Calculated properties

When thortveitite-type cobalt pyroarsenate (at 5 GPa) is calculated with HISS, the net moment is 0.55 μB per atom. When PtS (P42/mmc) (-2.4% biaxial strain in the (110) plane) is calculated with GFN1-xTB (tight binding) (remark: doubtful: it relaxed to a cell whose proportions differ from the given one's by over 8%), the energy relative to the unstrained cell is 6.394 meV/atom and the mean in-plane stress, positive in tension is -2.269 GPa. We ran PBEsol+D3(BJ) on hexagonal CdKP (P63/mmc) and found that its volume is 25.5 Å³ per atom. We ran PBEsol on cubic TiWTa2 (Fm-3m) and found that its density of states within about 0.2 eV of the Fermi level is 1.428 states/eV per atom, its Drude plasma energy (mean over directions) is 7.845 eV and its resistivity times mean free path, ρλ (mean over directions) is 4.287 10⁻¹⁶ Ω m². When cubic ZnBa (Pm-3m) is calculated with r2SCAN, the energy of formation is -0.16 eV per atom. We ran WC on NaBiSe2 (R3m) and found that its volume is 27.0 Å³ per atom. We ran LDA on rhombohedral Cd3BeTe3Se (R3m) (remark: doubtful: it includes the strain energy of another functional's geometry) and found that its energy of formation is -0.36 eV per atom. We ran PBEsol+SOC on trigonal TaHf2S2Se4 (P3m1) and found that its density of states within about 0.2 eV of the Fermi level is 0.317 states/eV per atom. We ran HSE06 on cotunnite-type strontium hydride (Pnma) and found that its calculated smallest direct gap is 4.920 eV. We ran PET-OMat-S+D3(BJ) (machine-learned potential) on monoclinic AsSeBr (P21/m) and found that its volume is 26.4 Å³ per atom. When cubic GaCuZnIr (F-43m) is calculated with MS0, the volume is 13.2 Å³ per atom. When monoclinic ordered Ba1.5Sr0.5HfS4 (C2) is calculated with r2SCAN, the static permittivity is 9.7. When trigonal Al2In4As3Sb3 (P3m1) (on the lattice of In4Al2P3Sb3) is calculated with PBEsol, the lowest optical phonon at the zone centre (negative if imaginary) is 22.79 cm⁻¹. When Sr2Fe2OS2H2 (I4/mmm) (on the lattice of Sr2Fe2OS2F2) is calculated with r2SCAN (remark: without LO-TO splitting), the top optical phonon is 942 cm⁻¹. We ran HSE03 on Mn2RhGe (P4/mmm) and found that its density of states within about 0.2 eV of the Fermi level is 0.476 states/eV per atom, its spin polarisation near the Fermi level is 9.08 % and its largest spin moment on one atom is 4.227 μB. We ran MACE-MPA-0 (machine-learned potential) on trigonal RhKO2 (P-3m1) and found that its lowest optical phonon at the zone centre (negative if imaginary) is 77.46 cm⁻¹. When monoclinic SnCdAg2Se3S (Pm) is calculated with HSE06 (remark: doubtful: this method may have relaxed the cell to another structure than the given one), the calculated band gap is 0.17 eV. We ran PBEsol on tetragonal GaBP2 (P-4m2) (remark: doubtful: the gap is so narrow that the bands may be inverted) and found that its mean electron mass is 0.25 electron masses. When tetragonal Hg2LiBSe4 (I-4) is calculated with HSE06 (remark: doubtful), the hole mass (harmonic mean over directions) is 0.365 m_e. We ran r2SCAN on rhombohedral ordered Sc0.6In0.2Ga0.2N (R3m) and found that its hole mass (harmonic mean over directions) is 0.613 m_e. We ran PBEsol on tetragonal ordered Sr2Ir2Al0.5Ga0.5Si (I4mm) and found that its energy of formation is -0.64 eV per atom. We ran vdW-DF3-opt1 on Ag2Si (P4/nmm) and found that its volume is 17.1 Å³ per atom. When tetragonal ordered In0.8Al0.2P0.8As0.2 (I-4m2) is calculated with r2SCAN (remark: without LO-TO splitting), the top optical phonon is 408 cm⁻¹. When LuTaO4 (P2/c) is calculated with HSE06, the calculated band gap is 6.07 eV. We ran PBEsol on triclinic W2BiCuO8 (P1) (+1% biaxial strain in the (001) plane, other dimensions held) and found that its mean distance to the nearest neighbour is 1.878 Å, its shortest distance from Cu to its first shell of neighbours is 1.842 Å and its longest distance from Cu to its first shell of neighbours is 1.842 Å. We ran PBEsol on orthorhombic ordered Hg0.5Zn0.5S (Pmn21) and found that its energy of formation is -0.50 eV per atom. We ran PET-OMat-S (machine-learned potential) on NaCl-type aluminum arsenide and found that its volume is 18.7 Å³ per atom. Experiment gives AlAs (F-43m) a volume of 22.67 Å³/atom (diffraction). We ran PET-OMAD-S (machine-learned potential) on BaSrCd4N4 (C2/m) and found that its bulk modulus is 97 GPa. We ran PBEsol on Sb3GaS3Se3 (R3) and found that its lowest optical phonon at the zone centre (negative if imaginary) is 38.50 cm⁻¹. When orthorhombic ordered Cs0.25Rb0.25Li0.5Cl (Amm2) is calculated with PBEsol, the volume is 27.3 Å³ per atom. We ran PBEsol+DMFT on YZnNiGe2 (F222) and found that its largest lasting moment of a d shell in the paramagnet is 0.029 μB, its largest instantaneous moment of a d shell is 0.957 μB and its mass enhancement of the quasiparticles is 1.106. We ran PET-OMat-S (machine-learned potential) on orthorhombic Co2N (dicobalt nitride) (Pnnm) (+5.4% shear strain between [010] and [100]) and found that its lowest optical phonon at the zone centre (negative if imaginary) is 114.7 cm⁻¹.